Computed values

crystal  space group  case  functional  remark  result  experimental value
Al3P2As  #119  +1% isotropic strain within the (001) plane  SCAN  -  computed lowest direct band-gap energy E_dir 2.190 eV  -
FeSi-type RuGe  -  (111) in-plane biaxial strain of +2.25%, no out-of-plane cell relaxation  B3PW91  doubtful  computed lowest direct band-gap energy E_dir 1.066 eV  unstrained RuGe (B20 cubic, P213): band gap = 0.15 eV (ceramic, electrical resistivity)
HgBe3S3Se  #160  -  hybrid DFT (HSE06)  -  computed lowest direct band-gap energy E_dir 2.256 eV  -
HfV2O4  #74  -  DFT (r2SCAN)  -  computed lowest direct band-gap energy E_dir 1.953 eV  -
Y3H3I2ClBr3  #8  in the Ac3H3I2ClBr3 lattice  HSE06+D3(BJ)  -  computed lowest direct band-gap energy E_dir 4.223 eV  -
GaPbIO6  P312  -0.5% biaxial strain in the (0001) plane  hybrid DFT (HSE06)  -  computed lowest direct band-gap energy E_dir 3.501 eV  -
GaAl3N4  #166  -1.5% [1-100] uniaxial strain  MN15-L  -  computed lowest direct band-gap energy E_dir 5.434 eV  Al0.75Ga0.25N (alloy, wurtzite, P63mc): band gap = 5.25 eV (film, 300 K, deep-UV photoluminescence)
Zn2GeSiN4  I-42m  -2% uniaxial strain along [001]  MVS  -  computed lowest direct band-gap energy E_dir 2.615 eV  -
MgHgTe2  #115  (001) in-plane biaxial strain of +1%, no out-of-plane cell relaxation  B3LYP+SOC  -  computed lowest direct band-gap energy E_dir 1.160 eV; energy relative to the unstrained structure 1.683 meV/atom; average in-plane normal stress (+ tensile, − compressive) 0.725 GPa  -
W2S3Te  P3m1  +2% uniaxial strain along [11-20], other dimensions held  HSE06+D3(BJ)  -  computed lowest direct band-gap energy E_dir 1.203 eV  -
SrAg2O2  #141  -  hybrid DFT (HSE06)  -  computed lowest direct band-gap energy E_dir 2.725 eV  -
Zn2GeO4  #55  in the Zn2SiO4 lattice  DFT (r2SCAN)  -  computed lowest direct band-gap energy E_dir 2.706 eV  unstrained Zn2GeO4 (R-3): band gap = 4.68 eV
MgSiO3  #72  -  evGW0@r²SCAN  -  computed lowest direct band-gap energy E_dir 8.052 eV  MgSiO3 (enstatite, Pbca): band gap = 8.8 eV (300 K, normal-incidence specular reflectance)
c-Zr3N4  #220  -2% isotropic strain within the (001) plane  hybrid DFT (HSE06)  -  computed lowest direct band-gap energy E_dir 1.472 eV; energy relative to the unstrained structure 13.02 meV/atom; average in-plane normal stress (+ tensile, − compressive) -10.24 GPa  unstrained Zr3N4 (cubic (c-Zr3N4), I-43d): band gap = 1.6 eV
Cu2GaAlTe4  #82  -  PBEsol+U  -  computed lowest direct band-gap energy E_dir 0.908 eV  Cu2GaAlTe4 (alloy, I-42d): band gap = 1.45 eV (nanostructure)
TlPS2TeSe  #1  -  hybrid DFT (HSE06)  -  computed lowest direct band-gap energy E_dir 1.532 eV  -
Sr2SH2  #139  in the Ba2SH2 lattice  hybrid DFT (HSE06)  -  computed lowest direct band-gap energy E_dir 3.212 eV  -
wurtzite ZnTe  -  (0001) in-plane biaxial strain of +2.4%, no out-of-plane cell relaxation  DFT-PBEsol  -  computed lowest direct band-gap energy E_dir 1.094 eV  ZnTe (P63mc): band gap = 2.3 eV (nanostructure, micro-photoluminescence of single nanowires at room temperature)
Y2In2GaN5  #166  -2.25% isotropic strain within the (10-10) plane  r²SCANh  -  computed lowest direct band-gap energy E_dir 2.628 eV; energy relative to the unstrained structure 13.43 meV/atom; average in-plane normal stress (+ tensile, − compressive) -8.053 GPa  -
SrBO3  P1  -  hybrid DFT (HSE06)  -  computed lowest direct band-gap energy E_dir 6.328 eV  -
tetragonal KN3  -  -  GW (G0W0 from HSE06)  -  computed lowest direct band-gap energy E_dir 7.779 eV  -
MgLa2SiO6  #148  -  DD-r²SCANH  -  computed lowest direct band-gap energy E_dir 6.562 eV  -
CsTlIn2Br4  P2/m  on the lattice of CsTlIn2I4  BLYP  -  computed lowest direct band-gap energy E_dir 2.770 eV  -
ZrPt2S2Se4  Cm  -  rVV10  -  computed lowest direct band-gap energy E_dir 0.620 eV  -
Mg3ZnSe4  #38  +2% isotropic strain within the (010) plane  hybrid DFT (HSE06)  -  computed lowest direct band-gap energy E_dir 2.969 eV  -
B3 AlP  -  uniaxial [110] strain of +2%, laterally clamped  DD-r²SCANH  -  computed lowest direct band-gap energy E_dir 4.267 eV  unstrained AlP (F-43m): smallest direct gap = 3.62 eV (experimental value from Madelung's handbook)
TlMgGaI2Br4  #5  in the TlMgInI2Br4 lattice  DD-r²SCANH  -  computed lowest direct band-gap energy E_dir 3.809 eV  -
RbY2TlTe4  #187  -  hybrid DFT (HSE06)  -  computed lowest direct band-gap energy E_dir 2.681 eV; reciprocal of the direction-averaged inverse hole effective mass 0.547 m0  -
trirutile MgTa2O6  -  -1.5% isotropic strain within the (001) plane  RS-DDH  -  computed lowest direct band-gap energy E_dir 5.087 eV  unstrained MgTa2O6 (P42/mnm): band gap = 4.28 eV (absorption edge in optical transmission)
GeSi5C6  #25  in the SnSi5C6 lattice  DFT-PBEsol  -  computed lowest direct band-gap energy E_dir 1.267 eV  -
gamma-Mg2GeO4  -  +2.4% [001] uniaxial strain  DFT (LDA)  -  computed lowest direct band-gap energy E_dir 3.199 eV  Mg2GeO4 (spinel, Fd-3m): optical gap = 5.1 eV (film, spectroscopic ellipsometry)
GeSi7C8  P-4m2  on the lattice of SnSi7C8  WC  -  computed lowest direct band-gap energy E_dir 1.292 eV  -